Task: estimate the PET-OMat-S (machine-learned potential) result for SnWO5 (I4mm).
Answer: volume 19.3 Å^3/atom

Q: What does PBE give for monoclinic CuF2 (P21/c) (remark: not the ground state)?
A: The volume is 12.0 Å^3/atom.
Experimentally, CuF2 (P21/c) has a volume of 11.45 Å³/atom (diffraction).

Task: estimate the PBE result for Be12Mn (I4/mmm) (on the lattice of Be12Ti).
Answer: avg. NN distance r_NN 2.179 angstrom and mean bond length between the Mn site and its 20 nearest neighbours 2.668 angstrom

Task: estimate the PBE+D3(BJ) result for InTaCl8 (P2).
Answer: length of lattice vector a 5.900 angstrom, b-axis lattice constant 7.785 angstrom, lattice parameter c 6.072 angstrom, mass per unit volume 3.491 g/cm3, avg. NN distance r_NN 2.345 angstrom and cell angle beta (conventional cell) 98.84 °

Q: What does revPBE give for Tl2N2O3S3 (Pm, No. 6)?
A: The volume is 23.6 Å^3/atom.

Q: What does PBEsol give for ScGaAl2N4 (P3m1, No. 156)?
A: The length of lattice vector a is 3.216 angstrom, the lattice parameter c is 10.37 angstrom, the mass per unit volume is 4.019 g/cm3, the avg. NN distance r_NN is 1.932 angstrom, the minimum first-shell distance around Sc is 2.006 angstrom and the maximum distance from Sc to its first-shell neighbors is 2.141 angstrom.

Task: estimate the PBEsol result for CsCl-type AuZn.
Answer: length of lattice vector a 3.128 angstrom, mass per unit volume 14.23 g/cm3 and avg. NN distance r_NN 2.709 angstrom
In experiments on it, a = 3.152 Å (CsCl type (B2)).

Q: What does SevenNet-l3i5+D3(BJ) (machine-learned potential) give for Zn2SnGeO6 (R3, No. 146) (remark: without LO-TO splitting)?
A: The highest-frequency Γ mode without LO–TO splitting is 679 cm-1.

Q: What does LDA give for C (Fd-3m, No. 227) (+0.5% (001) biaxial strain)?
A: The computed band gap E_g is 3.90 eV.
Experimentally, unstrained C (diamond, Fd-3m) has a band gap of 5.6 eV (300 K).

Q: What does PBEsol give for Sc2CoSiN4 (P-6m2)?
A: The volume is 11.3 Å^3/atom.

Task: estimate the BLYP result for TiSiC2 (P63mc, No. 186) (remark: doubtful).
Answer: hole effective mass (harmonic mean over directions) 1.579 m_e

Q: What does PBE give for Al4P3As (R-3m, No. 166) (remark: doubtful: it includes the strain energy of another functional's geometry)?
A: The E_f is -0.31 eV atom⁻¹.